Simulation summary

Q: What does PBE give for Cu$_3$PAs (Pmm2)?
A: The average volume per atom is 17 Å³ per atom.

Q: What does PET-OMat-S (machine-learned potential) give for RuTa4 (I4/mmm) (at 3 GPa)?
A: The average volume per atom is 17 Å³ per atom.

Task: estimate the PBE result for ScGe$_2$TaO$_8$ (I$\bar{4}$).
Answer: average volume per atom 10 Å³ per atom

Q: What does r2SCAN give for C15 ZrMo$_2$ (+0.8% axial strain in the [110] direction)?
A: The average volume per atom is 18 Å³ per atom.
Experiment gives unstrained ZrMo2 (Fd-3m) a volume of 18.15 Å³/atom (diffraction).

Q: What does PET-OMAD-S+D3(BJ) (machine-learned potential) give for CuAlSi2N4 (I-4)?
A: The average volume per atom is 10 Å³ per atom.

Task: estimate the PET-OMAD-S (machine-learned potential) result for NaCl-type gallium(III) antimonide.
Answer: average volume per atom 23 Å³ per atom

Task: estimate the PET-MAD-S 1.6 (machine-learned potential) result for CoNi$_3$Si$_8$ (C2/m) (+1% axial strain in the [010] direction).
Answer: average volume per atom 13 Å³ per atom

Task: estimate the MACE-MPA-0 (machine-learned potential) result for bismuth scandium oxide (P4mm).
Answer: average volume per atom 15 Å³ per atom
Experiment gives BiScO3 (C2) a volume of 13.73 Å³/atom (diffraction).

Q: What does PBEsol give for Heusler Ni$_2$ZnGe?
A: The average volume per atom is 12 Å³ per atom.

Task: estimate the PBEsol result for PtMn$_3$ (Pm$\bar{3}$m).
Answer: average volume per atom 12 Å³ per atom
Experimentally, PtMn3 (Pm-3m) has a volume of 14.08 Å³/atom (diffraction).

Q: What does PBE give for SrCaNCl (R3m)?
A: The average volume per atom is 21 Å³ per atom.

Q: What does PBE give for CuCrAsBr (R3m)?
A: The average volume per atom is 21 Å³ per atom.

Q: What does PET-MAD-S 1.6 (machine-learned potential) give for Mo2Zr2C3N (R-3m)?
A: The average volume per atom is 12 Å³ per atom.

Task: estimate the PBE result for wurtzite aluminium antimonide.
Answer: average volume per atom 30 Å³ per atom
Measurements on AlSb (F-43m) find a volume of 28.86 Å³/atom (diffraction).

Q: What does LAK give for KCNSe (Pbcm)?
A: The average volume per atom is 22 Å³ per atom.

Task: estimate the PET-OMat-S (machine-learned potential) result for SnSi$_2$ (Imma) (at 3 gigapascals).
Answer: average volume per atom 24 Å³ per atom